DFT results

In experiments on Co (cubic close-packed (fcc), nanocrystalline, Fm-3m), the ordered moment is 1.8 μB (film, 21.6 nm, for Co, 300 K, SQUID magnetometry). According to DFT (PBEsol), β-Co has an electronic DOS in a window of about ±0.2 eV centered on the Fermi energy of 1.140 states/eV per atom, an average Fermi velocity of 3.760 10⁵ m/s, a spin polarization near the Fermi level of -73.15 % and a largest single-site spin moment (m_max) of 1.668 Bohr magnetons. As measured, Sr (Fm-3m) has a Poisson's ratio of 0.28 (fcc, polycrystal, derived from measured elastic moduli), a longitudinal speed of sound of 2780 m/s (293 K), a transverse speed of sound of 1520 m/s and a Debye temperature of 147 K (fcc). According to r²SCAN+D3(BJ), Sr (Fm-3m) has a Hill-averaged Poisson ratio of 0.288, an aggregate compressional wave velocity VP of 2.813 km/s, a S-wave velocity of the polycrystalline material of 1.536 km/s and a θD from the mean sound velocity of 133.8 K. According to DFT (PBEsol), a neutral missing arsenic atom (site 2 of 6) in ordered In0.5Ga0.5As (P1) (24-atom host supercell, chemical potentials taken from the elemental phases) has a defect formation enthalpy ΔHf of 2.4 eV. According to DFT (PBE), the (100) surface of Ga2AlAsSb2 (Imm2) (t_film = 6.4 Å) (remark: doubtful: the gap is so narrow that the bands may be crossed or inverted) has a theoretical minimum direct energy gap of 0.371 eV. According to DFT (r2SCAN), the (001) surface of eta-AuSn4 (Ccce) (t_film = 6.6 Å) has a WF of 4.2 eV. According to MACE-MPA-0 (machine-learned potential), LaGe2TaO8 (I-4m2) has an average volume per atom of 13 Å^3/atom. When undoped SiO2 (quartz, P3121) is measured, the band gap is 9.0 eV (approximate). At the HSE06@PBE level, a neutral missing silicon atom in alpha-cristobalite SiO2 (P4_12_12) (24-atom host supercell) shows a theoretical largest energy gap near the Fermi level of 3.521 eV, a theoretical HOMO-LUMO gap of 2.486 eV, a M_tot per cell of 4 Bohr magnetons and a largest single-site spin moment (m_max) of 0.571 Bohr magnetons. According to DFT-LDA, the (001) surface of SnPb2S3 (Immm) (t_film = 12.4 Å) has a surface energy per unit area of 0.5 J/m2.